When Ni4Hg3Sn3 (P2/m) is calculated with GGA-PBE, the density of states within about 0.2 eV of the Fermi energy is 0.503 states/eV per atom.
When In3PAs2 (I-4m2) is calculated with DFT-LDA, the V/N is 26.6 Å³ per atom.
When Pb2TiSnO6 (P4mm) is calculated with MACE-MPA-0 (machine-learned potential) (remark: without LO-TO splitting), the highest Γ-point phonon frequency is 740 cm^-1.
When tetragonal ZrOS (P4/nmm) (+1.5% biaxial strain in the (001) plane, other dimensions held) is calculated with GGA-PBE, the directionally averaged hole effective mass (harmonic mean) is 0.483 m_e, the strain energy Es is 7.112 meV/atom and the average in-plane stress (tensile positive) is 5.548 GPa.
When NiAgCo2 (P4mm) is calculated with GGA-PBE, the density of states within about 0.2 eV of the Fermi energy is 1.047 states/eV per atom, the mean magnitude of the group velocity on the Fermi surface is 2.793 10⁵ m/s, the spin polarization ratio near the Fermi energy is -65.91 %, the maximum site-projected spin moment is 1.703 Bohr magnetons, the Drude plasma energy ħω_p averaged over directions is 5.974 eV and the basal-plane Drude plasma energy ħω_p is 6.285 eV.
We ran MACE-MPA-0 (machine-learned potential) on SrAl2SnO6 (P4/mmm) and found that its G_VRH is 50.59 GPa, its VRH Young's modulus is 137.7 GPa, its elastic modulus C11 is 218.4 GPa, its elastic modulus C12 is 157.0 GPa, its elastic modulus C13 is 112.4 GPa and its elastic modulus C33 is 289.9 GPa.
We ran SCAN on Ba2LaNbO6 (C2/m) (remark: doubtful: it includes the strain energy of another functional's geometry) and found that its formation energy from the elements is -3.30 eV atom⁻¹.
When Ta2VMoS8 (Pmm2) is calculated with r2SCAN+D3(BJ), the V/N is 18.6 Å³ per atom.
When tetragonal K2SnCl6 (P4/mnc) is calculated with PET-OMAD-S (machine-learned potential), the V/N is 27.5 Å³ per atom. Experimentally, it has a volume of 27.61 Å³/atom (diffraction).
When ZrW2MoN4 (P3m1) is calculated with GGA-PBEsol, the V/N is 10.4 Å³ per atom.
When AuIn2Sn2 (Aea2) (+3% (001) biaxial strain) is calculated with GGA-PBEsol, the distance from indium to the furthest atom in its first coordination sphere is 3.549 Å and the strain along the (001) plane normal is -5.135 %.
We ran GGA-PBEsol on Hg10SSe8Te (Cm) and found that its formation energy from the elements is -0.18 eV atom⁻¹.
When Ge2SSe3 (C2) is calculated with GGA-PBE, the formation energy from the elements is -0.27 eV atom⁻¹.
We ran r²SCAN on zinc-blende indium(III) phosphide (F-43m) and found that its G_VRH is 34.85 GPa, its VRH Young's modulus is 89.10 GPa and its E − EWZ is -5.17 meV/atom. In experiments on it, the shear modulus is 34 GPa and the Young's modulus is 86 GPa.
When CrVBi2 (P-3m1) (+1.6% (0001) biaxial strain) is calculated with SevenNet-0 (machine-learned potential) (remark: doubtful: it relaxed to a cell whose proportions differ from the given one's by over 8%), the V/N is 23.4 Å³ per atom.
When PbHgSSe (Pmm2) is calculated with DFT-LDA (remark: doubtful: it includes the strain energy of another functional's geometry), the formation energy from the elements is -0.38 eV atom⁻¹.
When B2NP (Cmm2) (at a pressure of 1.5 GPa) is calculated with GFN1-xTB (tight binding), the V/N is 12.0 Å³ per atom.
When willemite-II trisilicon tetranitride (I-43d) (at a pressure of 15 GPa) is calculated with rSCAN (remark: doubtful), the directionally averaged hole effective mass (harmonic mean) is 1.310 m_e.
We ran r²SCAN on LaLuY2O6 (I-42m) and found that its calculated minimum vertical band gap is 3.337 eV.
We ran SevenNet-l3i5+D3(BJ) (machine-learned potential) on Cd2SSe (R3m) (-3% (0001) biaxial strain) and found that its strain energy Es is 12.00 meV/atom and its average in-plane stress (tensile positive) is -2.400 GPa.
We ran WC on Ir3Pt (Pm-3m) (remark: doubtful) and found that its mean magnitude of the group velocity on the Fermi surface is 4.645 10⁵ m/s.
We ran PET-OMat-S (machine-learned potential) on Nb3AsP2 (Imm2) and found that its G_VRH is 97.32 GPa and its VRH Young's modulus is 246.0 GPa.
We ran GGA-PBE on nickel (Fm-3m) (+0.8% (111) biaxial strain) and found that its V/N is 11.0 Å³ per atom. In the lab, unstrained Ni (Fm-3m) shows a volume of 10.94 Å³/atom (diffraction).
We ran rSCAN on TiIrCo2 (P4/mmm) (+1% (110) biaxial strain, out-of-plane dimension fixed) and found that its density of states within about 0.2 eV of the Fermi energy is 0.994 states/eV per atom and its mean magnitude of the group velocity on the Fermi surface is 3.116 10⁵ m/s.